First-principles data

1. MgZn₂N₂ [P3̄m1, No. 164]: HSE06 calculated band gap 1.45 eV
2. rocksalt NbC [Fm3̄m, No. 225]: r²SCAN density 7.74 g/cm³, energy above competing phases 8 meV/atom, cohesive energy 7.65 eV/atom, states at Fermi level 0.35 per eV per atom [expt.: density = 7.79 g/cm³ (B1 (NaCl)), cohesive energy = 8.31 eV per atom (NaCl type)]
3. Pt₂HfS₆ [P3m1, No. 156]: r2SCAN+rVV10 density 6.92 g/cm³, energy above competing phases 8 meV/atom, cohesive energy 5.04 eV/atom
4. RhIrS₃ [Pca2₁, No. 29], temperature: 600, bands: hse06, carriers: electrons, doping: 19: phonons at Γ and the response to a field (r2SCAN+rVV10) static permittivity, as AMSET was given it 19.9, polar phonon's effective energy 30 meV
5. ThRhPd₂ [Cmcm, No. 63], no spin: r2SCAN+rVV10 density 12.74 g/cm³, cohesive energy 6.09 eV/atom, states at Fermi level 0.304 per eV per atom
6. Bi₃SbO₇ [P1̄, No. 2]: HSE06 calculated least direct gap 3.61 eV [expt.: band gap = 2.71 eV (powder, UV-vis diffuse reflectance)]
7. LaCdZn₂P₃ [P6₃mc, No. 186]: PBEsol energy of formation -0.59 eV per atom
8. LuTaP₂(101̄0) slab [P6₃/mmc, No. 194]: r²SCAN work function 3.55 eV
9. AgInGeSe4 [I-4], bands: hse06, direction: fastest, kelvin: 300, field: 100, length: 50: ensemble Monte Carlo (on r2SCAN's valleys corrected by HSE06) mean velocity of electrons over their first 50 nm at 100 kV/cm 3.12 10⁷ cm/s, electron mobility along the field by Monte Carlo 900 cm²/(V s)
10. La₃GaO₆(123̄2) slab [R3̄, No. 148]: PBEsol (remark: perhaps lowered by a distortion) surface energy 0.81 J/m²
11. HgZn3Te4 [Pmn21]: r²SCAN electronic permittivity by r2SCAN 8.55
12. ZnGa₃ZrN₅ [R3m, No. 160], temperature: 300: Boltzmann equation in PET-MAD, on a structure that the potential relaxed and DFT didn't mean lattice thermal conductivity at 300 K by the Boltzmann equation in a learned potential 23.85 W/(m K), lattice thermal conductivity in its best direction at 300 K by the Boltzmann equation in a learned potential 27.62 W/(m K), lattice thermal conductivity in its worst direction at 300 K by the Boltzmann equation in a learned potential 16.31 W/(m K), ratio of the best direction's lattice thermal conductivity to the worst's at 300 K by the Boltzmann equation in a learned potential 1.69, mean lattice thermal conductivity with one isotope of each element at 300 K by the Boltzmann equation in a learned potential 25.78 W/(m K), mean width of the phonons, as a share of their frequency, at 300 K by the Boltzmann equation in a learned potential 1.18 %
13. Ti₃Be₂C₄ [R3̄m, No. 166]: r²SCAN density 4.29 g/cm³, energy above competing phases 6 meV/atom, cohesive energy 6.53 eV/atom, states at Fermi level 0.12 per eV per atom
14. Ni3InGa2 [P4/mmm]: PBEsol volume 12.9 Å³ per atom
15. Sc₄HfN₅ [Immm, No. 71]: Ziman's formula (on r2SCAN's electron-phonon coupling, with PBEsol's spin-orbit correction) rise of the phonon-limited resistivity with temperature at 300 K in r2SCAN, with any correction for spin-orbit coupling 0.528 % per K
16. MgAl2SnS5 [P-3m1]: r2SCAN+rVV10 net moment 0.00 μB per atom
17. CrVO₂ClF [I4/m, No. 87]: r2SCAN+U energy of formation -2.36 eV per atom
18. PdBi₂ [P4/mmm, No. 123]: r2SCAN+rVV10 volume 26.2 Å³ per atom [expt.: PdBi2 (I4/mmm): volume = 24.46 Å³/atom (diffraction)]
19. Ag₂Ga₂TeS₃ [C2, No. 5]: strained cells' stresses (r2SCAN) longitudinal modulus, as AMSET was given it 84 GPa
20. HfPtZn₂(110) slab [Fm3̄m, No. 225]: r²SCAN (remark: perhaps lowered by a distortion) surface energy 1.38 J/m²
21. BeGeAs2 [Pmc21]: an optimally tuned hybrid (PBE-based, with a spin-orbit correction) calculated excess of the least direct gap over the band gap, by the optimally tuned hybrid 0.47 eV
22. Sc₂B₃O(0001) slab [R3̄m, No. 166]: r²SCAN surface energy 0.13 J/m²
23. Ge₂SeS [Pmc2₁, No. 26], temperature: 600, carriers: holes, doping: 19: phonons at Γ and the response to a field (r2SCAN+rVV10) static permittivity, as AMSET was given it 19.4, polar phonon's effective energy 28 meV
24. Si₇As₅(102) slab [P2/m, No. 10]: r²SCAN (remark: perhaps lowered by a distortion) surface energy 0.35 J/m²